Computed values

DFT (r2SCAN) gives nickel silver copper antimonide (Ni5AgCu4Sb2) in Cm a heat of formation of 0.04 eV/atom.

DFT (r2SCAN) predicts that Cs3ClBr2 in P-3m1 has a second-order elastic constant C33 of 16.47 GPa, a second-order elastic constant C44 of 9.88 GPa, a Poisson's ratio from the Hill-averaged bulk and shear moduli of 0.308, a longitudinal wave speed cL in a polycrystal of 2.401 km s⁻¹, a polycrystalline transverse sound velocity of 1.264 km s⁻¹ and an elastic Debye temperature θD of 116.8 K.

rSCAN gives Cs2TaOBr5 in I4mm a harmonic mean of the directional hole effective masses of 1.432 m_0.

DFT (PBEsol) gives CoPd2 in C2/m (spins ferromagnetic) a volume per atom of 13.4 Å³/atom.

DFT (r2SCAN) predicts that ordered LaP0.8As0.2 in Immm has a heat of formation of -1.84 eV/atom.

MS2 gives potassium bismuth ruthenium oxide (K2BiRuO6) in Fm-3m (remark: doubtful: it includes the strain energy of another functional's geometry) a heat of formation of -1.22 eV/atom.

When C4H6O2S2 (P-1) is measured, the volume is 10.92 Å³/atom (153 K, diffraction). r2SCAN+D3(BJ) predicts that C4H6O2S2 in P-1 has a volume per atom of 10.5 Å³/atom.

DFT (PBEsol) gives CoPd3 in R-3m a volume per atom of 13.7 Å³/atom.

DFT (r2SCAN) gives intermetallic TiMo4Co in C2/m a magnetic moment of 0.33 μB per atom.

hybrid DFT (HSE06) gives WRh7 in Fm-3m a DOS near EF (about ±0.2 eV) of 0.597 states/eV per atom.

LAK gives cadmium tin telluride (CdSnTe2) in P4/mmm (using the PbSnTe2 cell parameters) a DOS near EF (about ±0.2 eV) of 0.215 states/eV per atom and an average electron speed at the Fermi level of 6.012 10⁵ m/s.

PET-MAD-S 1.6 (machine-learned potential) predicts that KCdFBrCl in Pm (Pm-type order, 57% pairs of dissimilar atoms) has a volume per atom of 26.7 Å³/atom.

PBEsol+DMFT predicts that intermetallic MoMnFeZn in F-43m (-4.5% equibiaxial strain in (001), other strain components zero) has a maximum PM-phase persistent d-shell moment of 0.668 μ_B, a largest equal-time local magnetic moment of any d shell of 1.997 μ_B and a mass enhancement m*/m of 1.560.

WC predicts that intermetallic HfV5 in Cmmm has a DOS near EF (about ±0.2 eV) of 1.715 states/eV per atom.

HISS+SOC gives intermetallic Nb6NiPt in Pm-3 a DOS near EF (about ±0.2 eV) of 0.699 states/eV per atom.

DFT (r2SCAN) gives HfTiPt3Ni3 in Fmmm a volume per atom of 13.9 Å³/atom.

CHGNet 0.3.0 (machine-learned potential) gives titanium nickel fluoride (Ti2NiF9) in P-3m1 a bulk modulus of 91 GPa.

AM05 gives Ca2Ni3 in P-3m1 a DOS near EF (about ±0.2 eV) of 0.860 states/eV per atom.

PBEsol+DMFT predicts that intermetallic MgMnAu2 in Fm-3m has a maximum PM-phase persistent d-shell moment of 3.700 μ_B and a largest equal-time local magnetic moment of any d shell of 3.792 μ_B.

HISS gives intermetallic RhCu3Ag2 in Amm2 a DOS near EF (about ±0.2 eV) of 0.212 states/eV per atom.

DFT (PBEsol) gives strontium hafnium molybdenum oxide (Sr2HfMoO6) in Fm-3m a Poisson's ratio from the Hill-averaged bulk and shear moduli of 0.292, a longitudinal wave speed cL in a polycrystal of 6.652 km s⁻¹, a polycrystalline transverse sound velocity of 3.606 km s⁻¹ and an elastic Debye temperature θD of 509.1 K.

DFT (r2SCAN) predicts that LaAu2SbAs in P4/nmm has a mass per unit volume of 10.26 g/cm³, a mean nearest-neighbour distance of 2.814 Å, a length of lattice vector a of 4.823 Å, a unit-cell edge length c of 10.15 Å and an average distance from the Au site to its first coordination shell of 2.698 Å.

rSCAN predicts that intermetallic Ni2Pd4Cu3In3 in P3m1 has a DOS near EF (about ±0.4 eV) of 0.519 states/eV per atom.

PET-OMAD-S (machine-learned potential) gives Tl2GeClBr3 in Immm a volume per atom of 31.7 Å³/atom.

DFT (LDA) predicts that intermetallic FePt4Zn in P4/mmm (-4.5% equibiaxial strain in (001), other strain components zero) has a magnetic moment of 0.49 μB per atom.

DFT (PBEsol) gives intermetallic TiNi6Ga in P4/mmm (using the CoNi6Ga cell parameters) a DOS near EF (about ±0.2 eV) of 0.747 states/eV per atom.

DFT (r2SCAN) gives cerium copper silicide (CeCu2Si2) in I4/mmm (remark: doubtful: the cells may be in different spin or electronic states, so their differences needn't come from the stated change) a DOS near EF (about ±0.2 eV) of 1.041 states/eV per atom.

DFT (r2SCAN) gives vanadium selenide (VSe) in P63/mmc (remark: not the ground state) a calculated E_gap of 0.00 eV.

MACE-MPA-0 (machine-learned potential) predicts that barium titanium oxide (Ba3TiO5) in P-43m has a longitudinal wave speed cL in a polycrystal of 4.361 km s⁻¹, a polycrystalline transverse sound velocity of 2.006 km s⁻¹ and an elastic Debye temperature θD of 246.1 K.

When TaRh (phase not stated) is measured, the band gap is 0 eV (a metal, no gap). r2SCAN-L predicts that intermetallic TaRh in R-3m has a calculated E_gap of 0.00 eV.

In the lab, Zr (P63/mmc) shows a volume of 23.28 Å³/atom (diffraction). DFT (r2SCAN) predicts that α-Zr has a volume per atom of 23.5 Å³/atom.

hybrid DFT (HSE06) predicts that Ti3MoRu3Co in P4mm has a magnetic moment of 0.29 μB per atom.